First-principles data

[r²SCAN] β-Cu2V2O7: average linear coefficient of thermal expansion (CTE) at 200 K = 1.7 ppm/°C, average linear coefficient of thermal expansion (CTE) at 300 K = 2.5 ppm/°C, average linear coefficient of thermal expansion (CTE) at 400 K = 3.0 ppm/°C, average linear coefficient of thermal expansion (CTE) at 500 K = 3.3 ppm/°C, average linear coefficient of thermal expansion (CTE) at 700 K = 3.6 ppm/°C, average linear coefficient of thermal expansion (CTE) at 1000 K = 3.8 ppm/°C; vs measured: linear thermal expansion coefficient = -3.7 10⁻⁶/K (295 to 723 K, high-temperature X-ray diffraction)
[HSE06 + spin-orbit coupling] Cd2P3Cl in C2/c: S_undoped(900 K) with DOS scattering = -737 uV/K
[r²SCAN] BaZr2F10 in C2/c: electron–LO-phonon coupling constant α_e = 13.3, hole Fröhlich coupling constant = 27.1, mean longitudinal optical phonon energy = 44 meV
[r2SCAN+rVV10] UO2(OH)2 in Cmce: mean U on-site force constant = 730 N/m, mean O on-site force constant = 311 N/m, mean H on-site force constant = 253 N/m
[r2SCAN + spin-orbit coupling] Ca2RhTaO6 in P21/c (remark: The undoped crystal's own electrons and holes change the coefficient by 10 μV/K or more up to 10¹⁸ per cm³ at 900 K, and the second set's often at heavier doping and lower temperature too. Those values hang on the gap, and on giving electrons and holes the same relaxation time. r2SCAN usually makes a gap too narrow. HSE06 gives these bands a gap of 2.93 eV; The holes are so heavy that they may hop rather than move in bands, which the calculation assumes): electrical conductivity per relaxation time σ/τ of the undoped material at 900 K = 0.0022 ×10¹⁸ per Ω m s
[r2SCAN+U] ilmenite-type MnGeO3: average frequency weighted by the Mn partial VDOS = 192 1/cm, average frequency weighted by the Ge partial VDOS = 281 1/cm, average frequency weighted by the O partial VDOS = 476 1/cm
[r²SCAN] KLiSO4 in P31c: electron–LO-phonon coupling constant α_e = 3.70, electron polaron binding energy = 192 meV, m*_pol (electron) = 1.4 mₑ, hole Fröhlich coupling constant = 9.57, mean longitudinal optical phonon energy = 49 meV
[r2SCAN + spin-orbit coupling] Na3Ir(NO2)6 in R-3m, electron transport (remark: The electrons are so heavy that they may hop rather than move in bands, which the calculation assumes): Seebeck coefficient at 300 K and a carrier concentration of 1e+18 cm⁻³ = -780 uV/K, Seebeck coefficient at 300 K and a carrier concentration of 1e+19 cm⁻³ = -582 uV/K, Seebeck coefficient at 300 K and a carrier concentration of 1e+20 cm⁻³ = -383 uV/K, Seebeck coefficient at 300 K and a carrier concentration of 1e+21 cm⁻³ = -181 uV/K
[r²SCAN] cubic ZnO2: average total dielectric constant (electronic + ionic) = 9.9, average polar optical phonon (POP) energy = 53 meV, average phonon energy = 45 meV
[r²SCAN] scheelite-type SrCrO4, T = 600 K: cubic anharmonicity of the forces at classical thermal amplitudes as a percentage of the harmonic term = 20, four-phonon share of heat-carrying phonon scattering in per cent = 23, coherence contribution to lattice thermal conductivity in percent = 30
[HSE06 + spin-orbit coupling] K2Zr(BO3)2 in R-3m, electron transport: maximum power factor per unit relaxation time (PF/τ) at 300 K = 4.3 ×10¹⁰ W/(m K² s), maximum power factor per unit relaxation time (PF/τ) at 600 K = 12 ×10¹⁰ W/(m K² s), maximum power factor per unit relaxation time (PF/τ) at 900 K = 19 ×10¹⁰ W/(m K² s)
[r2SCAN+U] ZnV3O7 in P-1, at 300 K: lattice thermal conductivity κ_L in the a direction = 2.2 W m-1 K-1, lattice thermal conductivity along the b axis = 2.0 W m-1 K-1, lattice thermal conductivity along [001] = 2.1 W m-1 K-1
[r2SCAN+rVV10] RbDy2CuSe4 in Cmcm: specific isochoric heat capacity c_v at T = 298 K = 0.244 J/(g K)
[r²SCAN] ZrS in P4/nmm: mean Zr on-site force constant = 125 N/m, mean S on-site force constant = 136 N/m
[r²SCAN] TlBi3F10 in Fm-3m: specific isochoric heat capacity c_v at T = 298 K = 0.315 J/(g K)
[r2SCAN + spin-orbit coupling] LiHSO4 in P21/c, electrons: Seebeck coefficient at 900 K and a carrier concentration of 1e+18 cm⁻³ = -573 uV/K, Seebeck coefficient at 900 K and a carrier concentration of 1e+19 cm⁻³ = -375 uV/K, Seebeck coefficient at 900 K and a carrier concentration of 1e+20 cm⁻³ = -188 uV/K